Computed values

Mg-substituted BeO in the layered hexagonal phase, kept flat, with Mg at 16.7% cation-site occupancy, stress-free, one quasi-random Be40Mg8O48 cell
functional: DFT-r2SCAN
remark: not checked against measurements
lattice parameter a: 2.797 Å
unit-cell dimension along the c axis: 5.005 Å

rock-salt MgO with 8 Cd for Mg in 16 formula units, one quasi-random cell, stress-free, space group P1, pseudocubic axes a ≤ b ≤ c
functional: DFT-PBEsol
remark: not checked against measurements
lattice parameter a: 4.485 Å
length of lattice vector b: 4.485 Å
length of lattice vector c: 4.487 Å
V_cell/Z: 22.57 Å3
maximum absolute deviation of the lattice angles α, β, γ from 90°: 0.4 °

perovskite BaTiO3 with 2 K on the Ba site and 2 Nb on the Ti site in 8 formula units, one quasi-random cell, stress-free, space group Cm, pseudocubic axes a ≤ b ≤ c
functional: DFT (LDA)
remark: not checked against measurements
lattice parameter a: 3.947 Å
length of lattice vector b: 3.947 Å
length of lattice vector c: 3.981 Å
V_cell/Z: 62.01 Å3
average bond angle at the anions bridging octahedra: 174.0 °
maximum absolute deviation of the lattice angles α, β, γ from 90°: 0.1 °

perovskite SrZrO3 with 1 Ce for Zr in 8 formula units, stress-free, space group P-1, pseudocubic axes a ≤ b ≤ c
functional: DFT (LDA)
remark: not checked against measurements
lattice parameter a: 4.070 Å
length of lattice vector b: 4.081 Å
length of lattice vector c: 4.084 Å
V_cell/Z: 67.83 Å3
average bond angle at the anions bridging octahedra: 152.7 °
maximum absolute deviation of the lattice angles α, β, γ from 90°: 0.8 °

perovskite BaTiO3 with 1 Zn for Ti and 1 O vacancy in 8 formula units, lowest arrangement found, stress-free, space group Cm, pseudocubic axes a ≤ b ≤ c
functional: r2SCAN+rVV10
remark: not checked against measurements
lattice parameter a: 3.989 Å
length of lattice vector b: 3.989 Å
length of lattice vector c: 4.047 Å
V_cell/Z: 64.40 Å3
average bond angle at the anions bridging octahedra: 172.7 °
maximum absolute deviation of the lattice angles α, β, γ from 90°: 0.1 °

Zn/Hf co-substituted AlN in the layered hexagonal phase, kept flat, with cation-site fractions of 16.7% and 16.7%, respectively, clamped to the wurtzite phase's (0001) plane at 0% biaxial strain, one quasi-random Al32Zn8Hf8N48 cell
functional: DFT-PBEsol
remark: not checked against measurements
lattice parameter a: 3.219 Å
unit-cell dimension along the c axis: 4.602 Å

perovskite polymorph of KNbO3, (110) film at -2% biaxial strain, space group Amm2, pseudocubic axes a ≤ b
functional: DFT-PBEsol
remark: not checked against measurements
lattice parameter a: 4.002 Å
length of lattice vector b: 4.002 Å
length of lattice vector c: 3.925 Å
V_cell/Z: 62.80 Å3
average bond angle at the anions bridging octahedra: 171.8 °
maximum absolute deviation of the lattice angles α, β, γ from 90°: 2.2 °

layered hexagonal (held flat) AlN with Ca on 16.7% of the cation sites and Si on 16.7% of the cation sites, clamped to the wurtzite phase's (0001) plane at -2% biaxial strain, one quasi-random Al32Ca8Si8N48 cell
functional: DFT-r2SCAN
remark: not checked against measurements
lattice parameter a: 3.122 Å
unit-cell dimension along the c axis: 5.229 Å

Be-doped rock-salt MgO (4 Be replacing Mg in 16 formula units), one quasi-random cell, (111) film clamped to the lattice of NbN, space group P1, pseudocubic axes a ≤ b ≤ c
functional: r2SCAN+rVV10
remark: not checked against measurements; the rock-salt cell is probably only metastable; the rock-salt cell is far from its ideal form; for one orientation of the dopants; the film keeps a shear from its dopants' order
lattice parameter a: 4.236 Å
length of lattice vector b: 4.252 Å
length of lattice vector c: 4.513 Å

MoCo2B4 in No. 71
functional: DFT-r2SCAN
lattice parameter a: 3.0121 Å
length of lattice vector b: 3.0446 Å
length of lattice vector c: 12.3658 Å
measured: a = 3.013, b = 3.072, c = 12.524 Å (single crystal, 293 K, single-crystal X-ray diffraction, on the paper's own axes)

rutile TiO2 with 1 In_Ti and 1 Li_i per 16-f.u. cell, lowest arrangement found, stress-free, space group P1, the ideal rutile cell's axes a ≤ b
functional: r2SCAN+rVV10
remark: not checked against measurements; the rutile cell can't hold a distortion that may lower it
lattice parameter a: 4.600 Å
length of lattice vector b: 4.666 Å
length of lattice vector c: 2.965 Å
V_cell/Z: 31.82 Å3
maximum absolute deviation of the lattice angles α, β, γ from 90°: 0.1 °

rutile TiO2 with 1 In for Ti and 1 interstitial H in 16 formula units, lowest arrangement found, stress-free, space group P1, the ideal rutile cell's axes a ≤ b
functional: DFT-PBEsol
remark: not checked against measurements; the rutile cell can't hold a distortion that may lower it
lattice parameter a: 4.587 Å
length of lattice vector b: 4.663 Å
length of lattice vector c: 2.965 Å
V_cell/Z: 31.70 Å3
maximum absolute deviation of the lattice angles α, β, γ from 90°: 0.6 °

Zn/Hf co-doped zinc-blende Al0.67Sc0.33N (8.33% Zn and 8.33% Hf, as fractions of cation sites), stress-free, one quasi-random Al24Sc16Hf4Zn4N48 cell
functional: DFT (LDA)
remark: not checked against measurements
lattice parameter a: 4.555 Å

Mg/Si co-substituted wurtzite Al0.67Sc0.33N with cation-site fractions of 2.08% Mg and 2.08% Si, stress-free, one quasi-random Al30Sc16SiMgN48 cell
functional: DFT (LDA)
remark: not checked against measurements
lattice parameter a: 3.245 Å
unit-cell dimension along the c axis: 4.927 Å

Mg/Si co-substituted Al0.75Sc0.25N in the layered hexagonal phase, kept flat, with cation-site fractions of 2.08% and 2.08%, respectively, stress-free, one quasi-random Al34Sc12SiMgN48 cell
functional: DFT-r2SCAN
remark: not checked against measurements
lattice parameter a: 3.401 Å
unit-cell dimension along the c axis: 4.249 Å

Ca/Sn co-substituted GaN in the layered hexagonal phase, kept flat, with cation-site fractions of 16.7% and 16.7%, respectively, stress-free, one quasi-random Ga32Ca8Sn8N48 cell
functional: DFT-r2SCAN
remark: not checked against measurements
lattice parameter a: 3.491 Å
unit-cell dimension along the c axis: 4.746 Å

Hf in No. 194
functional: DFT-r2SCAN
lattice parameter a: 3.194 Å

layered hexagonal (held flat) GaN with Li on 16.7% of the cation sites and Nb on 16.7% of the cation sites, stress-free, one quasi-random Ga32Li8Nb8N48 cell
functional: DFT (LDA)
remark: not checked against measurements
lattice parameter a: 3.349 Å
unit-cell dimension along the c axis: 4.547 Å

rutile TiO2 codoped with 1 La_Ti and 1 Cl_O per 16 f.u., lowest arrangement found, stress-free, space group Cm, the ideal rutile cell's axes a ≤ b
functional: DFT-PBEsol
remark: not checked against measurements; the rutile cell can't hold a distortion that may lower it; its symmetry isn't settled
lattice parameter a: 4.740 Å
length of lattice vector b: 4.740 Å
length of lattice vector c: 3.004 Å
V_cell/Z: 33.64 Å3
maximum absolute deviation of the lattice angles α, β, γ from 90°: 4.5 °

anatase TiO2 with 1 Pb for Ti and 2 interstitial H in 16 formula units, lowest arrangement found, stress-free, space group C2, the ideal anatase cell's axes a ≤ b
functional: r2SCAN+rVV10
remark: not checked against measurements
lattice parameter a: 3.765 Å
length of lattice vector b: 3.765 Å
length of lattice vector c: 10.102 Å
V_cell/Z: 35.80 Å3
maximum absolute deviation of the lattice angles α, β, γ from 90°: 0.1 °

polar orthorhombic (Pca21) ZrO2 with Eu on 6.25% of the cation sites and compensating vacancies on 1.56% of the O sites, stress-free, one quasi-random Zr30Eu2O63 cell
functional: DFT-PBEsol
remark: not checked against measurements
lattice parameter a: 5.263 Å
unit-cell dimension along the b axis: 5.078 Å
unit-cell dimension along the c axis: 5.114 Å

zinc blende AlN with Li on 8.33% of the cation sites and Ti on 16.7% of the cation sites, stress-free, one quasi-random Al36Ti8Li4N48 cell
functional: DFT-PBEsol
remark: not checked against measurements
lattice parameter a: 4.425 Å

BaZrO3 perovskite containing 1 zirconium vacancy and 2 oxygen vacancies per 8 formula units, lowest arrangement found, stress-free, space group Pm, pseudocubic axes a ≤ b ≤ c
functional: DFT (LDA)
remark: not checked against measurements
lattice parameter a: 4.110 Å
length of lattice vector b: 4.114 Å
length of lattice vector c: 4.183 Å
V_cell/Z: 70.72 Å3
average bond angle at the anions bridging octahedra: 166.6 °
maximum absolute deviation of the lattice angles α, β, γ from 90°: 0.4 °

polar Pca2₁ phase of HfO2 with 12.5 cat.% Al and 6.25 cat.% Mo, stress-free, one quasi-random Hf26Al4Mo2O64 cell
functional: r2SCAN+rVV10
remark: not checked against measurements
lattice parameter a: 5.257 Å
unit-cell dimension along the b axis: 4.970 Å
unit-cell dimension along the c axis: 5.012 Å

CaO in Fm-3m
functional: RPBE
lattice parameter a: 4.886 Å

(Sb, Li) co-doped anatase TiO2 (3 Sb_Ti + 1 Li_Ti in 16 f.u.), lowest arrangement found, stress-free, space group C2, the ideal anatase cell's axes a ≤ b
functional: r2SCAN+rVV10
remark: not checked against measurements
lattice parameter a: 3.808 Å
length of lattice vector b: 3.808 Å
length of lattice vector c: 9.637 Å
V_cell/Z: 34.94 Å3

perovskite CaTiO3 with 6 Ba for Ca and 6 Zr for Ti in 8 formula units, one quasi-random cell, stress-free, space group P1, pseudocubic axes a ≤ b ≤ c
functional: r2SCAN+rVV10
remark: not checked against measurements
lattice parameter a: 4.100 Å
length of lattice vector b: 4.106 Å
length of lattice vector c: 4.141 Å
V_cell/Z: 69.70 Å3

(Sc + W)-doped rutile TiO2 (16-f.u. cell, Ti sites substituted with 2 Sc and 1 W), lowest arrangement found, stress-free, space group Cm, the ideal rutile cell's axes a ≤ b
functional: DFT-PBEsol
remark: not checked against measurements; the rutile cell can't hold a distortion that may lower it
lattice parameter a: 4.626 Å
length of lattice vector b: 4.626 Å
length of lattice vector c: 2.975 Å
V_cell/Z: 31.83 Å3
maximum absolute deviation of the lattice angles α, β, γ from 90°: 0.3 °

layered hexagonal (held flat) AlN with Zn on 8.33% of the cation sites and Hf on 8.33% of the cation sites, clamped to the wurtzite phase's (0001) plane at 0% biaxial strain, one quasi-random Al40Zn4Hf4N48 cell
functional: r2SCAN+rVV10
remark: not checked against measurements
lattice parameter a: 3.162 Å
unit-cell dimension along the c axis: 4.525 Å

polar Pca2₁ phase of ZrO2 with 6.25 cat.% Mg and 6.25 cat.% Mo, stress-free, one quasi-random Zr28Mg2Mo2O64 cell
functional: DFT-r2SCAN
remark: not checked against measurements
lattice parameter a: 5.286 Å
unit-cell dimension along the b axis: 5.048 Å
unit-cell dimension along the c axis: 5.084 Å

rocksalt-structured AlN with 12.5% of its cation sites taken by Mg and 12.5% by Ge, stress-free, one quasi-random Al36Mg6Ge6N48 cell
functional: DFT-PBEsol
remark: not checked against measurements
lattice parameter a: 4.093 Å

Ca/Zr co-substituted GaN in the layered hexagonal phase, kept flat, with cation-site fractions of 16.7% and 16.7%, respectively, clamped to the wurtzite phase's (0001) plane at 0% biaxial strain, one quasi-random Ga32Ca8Zr8N48 cell
functional: r2SCAN+rVV10
remark: not checked against measurements
lattice parameter a: 3.356 Å
unit-cell dimension along the c axis: 5.027 Å